PET-OMAD-S+D3(BJ) (machine-learned potential) predicts that LuHBr₂ in #194 has a bulk modulus of 36 GPa.
MACE-MPA-0 (machine-learned potential) predicts that Li₂TaNbFe₂Sn₂ in #115 (1/1 superlattice) has a bulk modulus of 176 GPa.
PET-OMat-S (machine-learned potential) predicts that Ni2BC in Amm2 (1 + 1 superlattice) has a bulk modulus of 214 GPa.
DFT (r2SCAN) gives Zr₂CN in #59 (2/2 superlattice) a bulk modulus of 246 GPa.
SevenNet-l3i5 (machine-learned potential) gives Zr₂Mn₂Zn₆CuHg in #160 (1/1 superlattice) a bulk modulus of 91 GPa.
DFT (r2SCAN) gives marcasite-type osmium dinitride a bulk modulus of 385 GPa. In the lab, it shows a bulk modulus of 358 GPa (synchrotron XRD in diamond-anvil cell).
DFT (r2SCAN) predicts that tetragonal silicon disulfide in #122 has a bulk modulus of 30 GPa.
PET-MAD-S 1.6 (machine-learned potential) predicts that Re2S2TeSe in Imm2 (1 + 1 superlattice) has a bulk modulus of 84 GPa.
EAM (force field) gives Ni₂Pd₃Au in #65 a bulk modulus of 166 GPa.
PET-OMat-S (machine-learned potential) gives Zr₂V₃W in #166 a bulk modulus of 135 GPa.
DFT-PBEsol predicts that W2Pd4CdAu in R-3m (1 + 1 superlattice) has a bulk modulus of 202 GPa.
PET-OMat-S (machine-learned potential) predicts that La₂VWN₄ in #51 (2/2 superlattice) has a bulk modulus of 168 GPa.